First-principles data

Measurements on PbSe0.5Te0.5 (alloy, Fm-3m) find a band gap of 0.3 eV (300 K, optical gap). Within HSE06@PBE, Pb2SeTe (space group P4mm) is found to have a calculated smallest valence-to-conduction band gap at the same k-point of 0.681 eV.
As measured, Lu2O3 (cubic, Ia-3) has a band gap of 5.8 eV. Within PBE, A-type lutetium oxide (space group P-3m1, No. 164) is found to have a calculated smallest valence-to-conduction band gap at the same k-point of 3.913 eV.
Measurements on unstrained ZnO (wurtzite, P63mc) find a band gap of 3.35 eV (300 K, direct). rock-salt zinc oxide (space group Fm-3m, No. 225) (+1.5% shear strain between [110] and [001]) was studied in HSE06@PBE, where its calculated smallest valence-to-conduction band gap at the same k-point equals 3.333 eV.
Within HSE06@PBE, InAl3N4 (space group Pm) (+1.5% biaxial strain in the (001) plane) is found to have a calculated smallest valence-to-conduction band gap at the same k-point of 3.104 eV.
AlN$_8$Sc$_6$Y (space group C2/m, No. 12) was studied in PBE, where its calculated smallest valence-to-conduction band gap at the same k-point equals 0.182 eV.
Measurements on Si3N4 (cubic spinel, Fd-3m) find a band gap of 4.8 eV (powder, soft X-ray absorption and emission spectroscopy). Within HSE06@PBE, willemite-II silicon nitride is found to have a calculated smallest valence-to-conduction band gap at the same k-point of 5.736 eV.
S$_8$SnTi$_3$ (space group P-4, No. 81) was studied in PBEsol, where its calculated smallest valence-to-conduction band gap at the same k-point equals 1.424 eV.
Measurements on unstrained GaAs (sphalerite, F-43m) find a band gap of 1.43 eV (at Γ). 2H-gallium arsenide (+2.4% biaxial strain in the (0001) plane, other dimensions held) was studied in PBEsol0, where its calculated smallest valence-to-conduction band gap at the same k-point equals 1.321 eV.
Within GW (G0W0 from PBE), ordered CdSe$_{0.5}$Te$_{0.5}$ (space group R3m, No. 160) (+3% biaxial strain in the (0001) plane) is found to have a calculated smallest valence-to-conduction band gap at the same k-point of 0.802 eV.
ordered Sn$_{0.5}$Si$_{0.5}$C (space group R3m, No. 160) was studied in LAK, where its calculated smallest valence-to-conduction band gap at the same k-point equals 2.832 eV.
Within HSE06, a 2D sheet of CaF$_2$I$_2$Sn is found to have a calculated smallest valence-to-conduction band gap at the same k-point of 3.651 eV.
hafnium silicate (HfSiO$_4$) (space group I4$_1$/amd, No. 141) was studied in HSE06@PBE, where its calculated smallest valence-to-conduction band gap at the same k-point equals 7.659 eV.